* rhombohedral CdIn2SiO6 (R-3, no. 148): EV93 calculated minimum vertical band gap 1.917 eV
* rhombohedral Zr3TaC2N2 (R-3m, no. 166), under biaxial strain of -3% in the (0001) plane: HSE06 calculated band gap E_g 0.00 eV
* monoclinic VAu4 (C2/m, no. 12): PBEsol atomic volume 16.4 A^3/atom
* L12 SnPt3: PBEsol max. Γ phonon freq. (computed cell) 181.3 cm^-1, isotropic Poisson ratio (VRH) 0.367, longitudinal sound speed in the polycrystalline material 4.204 km/s, transverse sound velocity v_t of the polycrystalline aggregate 1.927 km/s, Debye temperature from elastic constants 256.1 K
* orthorhombic InGa4N5 (Imm2, no. 44): PET-OMat-S (machine-learned potential) wavenumber of the lowest-lying optical phonon at the Brillouin zone centre (negative if imaginary) 101.6 cm^-1, κ_l,avg (300 K) 71.25 W m-1 K-1, mean κ_lat of the monoisotopic crystal at T = 300 K 82.09 W m-1 K-1 [expt.: InGa4N5 (alloy, P63mc): thermal conductivity 4.7 W/(m K) (film, doped, 125 nm, along c, 295 K, time-domain thermoreflectance)]
* trigonal FrRbAg2Te2 (P-3m1, no. 164), pressurized to 3 GPa: HSE06 unit-cell parameter a 4.756 angstrom, unit cell dimension c 10.23 angstrom, mass per unit volume 6.459 g cm⁻³, mean nearest-neighbour distance 3.081 angstrom, shortest Fr–X distance (X in the first shell) 3.864 angstrom, longest Fr–neighbour distance in the first coordination sphere 3.870 angstrom
* monoclinic Ga2BAlN3As (Pm, no. 6): PBEsol compression modulus 165 GPa
* rhombohedral CaLaAsTe (R3m, no. 160), lattice fixed to that of CaLaAsSe: r2SCAN mean nearest-neighbour distance 2.985 angstrom, avg. NN distance at the Te site (6 neighbors) 3.157 angstrom
* orthorhombic Sr3CaS4 (Cmmm, no. 65): r2SCAN calculated band gap E_g 2.87 eV
* orthorhombic Sc6AlN7 (Immm, no. 71), biaxially strained by +1.6% in the (001) plane, cell otherwise fixed: PBEsol (remark: without LO-TO splitting) ω_max(Γ) 668 cm^-1
* tetragonal Nb7Au (P4/mmm, no. 123): PBEsol+DMFT largest long-lived d-shell local moment in the paramagnetic state 0.096 μ_B, max. instantaneous d moment 1.750 μ_B, QP mass enhancement 1.110
* cubic Mg3SnO (Pm-3m, no. 221): MACE-MPA-0 (machine-learned potential) formation energy -1.13 eV/atom